C22H12O4 in P-1; rVV10 (remark: doubtful: the cell isn't fully relaxed); electron band mass 3.01 m₀
Nb3Cr2Mo3 in Immm, on the lattice of Nb3W2Mo3; DFT-PBEsol; electronic DOS in a window of about ±0.2 eV centered on the Fermi energy 0.598 states/eV per atom
Mn3Co4Al in Cmmm, Cmmm order with 33% unlike pairs; DFT-r2SCAN; volume 11.4 Å^3/atom
Ca2Eu2Ni3B5 in C2/m; PBE+U; net magnetic moment μ 1.13 μB/atom
wolframite-type GaTaO4 in P2/c; GW (G0W0@r2SCAN); computed bandgap 5.39 eV; vs expt.: band gap = 4.61 eV (powder, diffuse reflectance)
YLuC3N6 in Cm; DFT-PBEsol; onset energy of strong light absorption (abs. coeff. 10/μm) 3.698 eV; 589 nm reflectivity 17.77 %; optical constant n at 589 nm 2.458; extinction coefficient κ (λ = 589 nm) 0.000; optical constant n at 193 nm 1.937; extinction coefficient κ (λ = 193 nm) 1.641
MnFe8Ni3 in Pmmm, at 5 GPa; SevenNet-l3i5 (machine-learned potential); volume 11.2 Å^3/atom
NiPt4Al5 in P3m1; PET-OMat-S (machine-learned potential) (remark: without LO-TO splitting); highest phonon wavenumber at q = 0 (without LO–TO splitting) 397 cm-1
Ta3W3Ru2 in Immm; MGGAC; computed bandgap 0.00 eV
Ba2CoZnSe6 in Fm-3m; MACE-MPA-0 (machine-learned potential); B_0 48 GPa
TaCoNi2Al4 in P4/mmm; DFT-PBEsol; electronic DOS in a window of about ±0.2 eV centered on the Fermi energy 0.433 states/eV per atom; spin polarization P close to the Fermi level -0.28 %; largest atomic spin magnetic moment 0.716 Bohr magnetons; E_MAE (easy axis > 0) -0.016 meV/atom; magnetocrystalline anisotropy energy density (positive for an easy axis) -0.202 MJ/m³; orbital part of the moment on the most strongly magnetic element 0.038 Bohr magnetons
V2Ru in P-3m1; SevenNet-l3i5 (machine-learned potential); B_0 216 GPa
perovskite LaNiO3 in R-3c, +1.5% biaxial strain in the (0001) plane; DFT-r2SCAN; unit cell dimension a 5.506 angstrom; c-axis length 12.93 angstrom; mass per unit volume 7.207 g cm⁻³; average nearest-neighbor distance ⟨d_NN⟩ 2.048 angstrom; smallest first-neighbour distance of oxygen 1.940 angstrom; d_max from O to its first coordination shell 1.940 angstrom; vs expt.: unstrained LaNiO3 (R-3c): a = 5.454, c = 13.101 Å (diffraction); unstrained LaNiO3 (perovskite, R-3c): density = 7.212 g/cm³ (from unit-cell volume)
KSnAs in P63mc, -2% biaxial strain in the (10-10) plane; SCAN; computed bandgap 0.56 eV; vs expt.: unstrained KSnAs (P63mc): band gap = 0.65 eV (powder, diffuse reflectance)
HfO2 in Fm-3m, on the lattice of AmO2; HSE12; computed bandgap 5.33 eV; vs expt.: HfO2 (phase not stated): band gap = 6.0 eV (gate dielectric)
CdZr3N in Cmcm; DFT-PBEsol; elastic Debye temperature θ_D 388.7 K
Ti6In2O in P-3m1, started as C2/m; DFT-r2SCAN; electronic DOS in a window of about ±0.2 eV centered on the Fermi energy 0.918 states/eV per atom; ΔE (vs. P-3m1 phase) 0.00 meV/atom
SrZrSeO6 in P312; SCAN (remark: doubtful: it includes the strain energy of another functional's geometry); ΔH_f -2.35 eV per atom
Y2AuPt3 in P4mm; DFT-HSE06 (remark: without LO-TO splitting); highest phonon wavenumber at q = 0 (without LO–TO splitting) 176 cm-1
CsRbAgBi in Ama2; DFT-PBEsol (remark: without LO-TO splitting); highest phonon wavenumber at q = 0 (without LO–TO splitting) 168 cm-1
MnP-type IrSi, +1% biaxial strain in the (001) plane; BLYP; electronic DOS in a window of about ±0.2 eV centered on the Fermi energy 0.465 states/eV per atom
cubic In2Ge2O7, +0.75% biaxial strain in the (111) plane; DFT-HSE06; unit cell dimension a 9.747 angstrom; mass per unit volume 6.987 g cm⁻³; average nearest-neighbor distance ⟨d_NN⟩ 1.941 angstrom; smallest first-neighbour distance of germanium 1.867 angstrom; d_max from Ge to its first coordination shell 1.896 angstrom; out-of-plane strain ε_⊥ for the (111) orientation -0.816 %
Ca2LuPt7P3 in I-4m2; DFT-PBEsol; volume 17.0 Å^3/atom
In2GeTe in I-42d; PET-OMat-S (machine-learned potential); B_0 34 GPa
Rb2CuNiCl6 in P-3m1, +2% biaxial strain in the (0001) plane, other dimensions held; DFT-PBEsol; spin polarization P close to the Fermi level -13.08 %; largest atomic spin magnetic moment 1.294 Bohr magnetons
YCuAlGa in Cmc21; DFT-HSE06 (remark: without LO-TO splitting); highest phonon wavenumber at q = 0 (without LO–TO splitting) 318 cm-1
Hf5CrN6 in C2/m; DFT-HSE06 (remark: not the ground state); volume 11.2 Å^3/atom
Sc3IrZn2 in P4/mmm; PET-OMat-S (machine-learned potential); volume 18.1 Å^3/atom
CaPbSn2O6 in Pmm2; DFT-r2SCAN; volume 13.5 Å^3/atom
C7H4Cl2O in P21, +3% biaxial strain in the (001) plane, other dimensions held; HISS; electron band mass 3.63 m₀
beta-Lu2Si2O7, +1.12% shear strain between [001] and [010]; r2SCAN+rVV10+SOC; electron band mass 0.48 m₀
H4GeNI3 in R3; rev-vdW-DF2 (remark: doubtful: it relaxed to a cell whose proportions differ from the given one's by over 8%); harmonic average of the effective mass of holes over crystal directions 0.190 m₀; Hill-averaged shear modulus G_H 5.91 GPa; isotropic Young's modulus in the Voigt–Reuss–Hill (VRH) scheme 15.12 GPa; C11 29.80 GPa; C12 12.22 GPa